First-principles data

GFN1-xTB (tight binding) run on tetragonal PbSiGe6 in I-4, tetragonal, -2.25% biaxial strain parallel to (110) finished: mean atomic volume = 25 Å^3/atom
PBEsol run on tetragonal V3Ru2 in P4/mmm, tetragonal finished: mean atomic volume = 13 Å^3/atom
PBEsol run on Ti3NbRu3Co in Amm2 finished: mean atomic volume = 14 Å^3/atom
HSE06 run on monoclinic AlCu5 in P2/m, monoclinic finished: mean atomic volume = 12 Å^3/atom
r2SCAN run on hexagonal CoAl3 in P63/mmc, hexagonal, +2.25% strain applied along the [0001] axis finished: mean atomic volume = 14 Å^3/atom
GFN1-xTB (tight binding) run on trigonal TiWS2Se2 in P-3m1, trigonal, +1% biaxial strain parallel to (0001) (remark: doubtful: it relaxed to a cell whose proportions differ from the given one's by over 8%) finished: mean atomic volume = 18 Å^3/atom
vdW-DF2 run on rhombohedral Hf5Tl2N3 in R-3m, rhombohedral finished: mean atomic volume = 17 Å^3/atom
rev-vdW-DF2 run on cubic CO2 in Pa-3, cubic, +3% strain applied along the [110] axis finished: mean atomic volume = 14 Å^3/atom; vs measured: unstrained CO2 (Pa-3): volume = 14.82 Å³/atom (150 K, diffraction)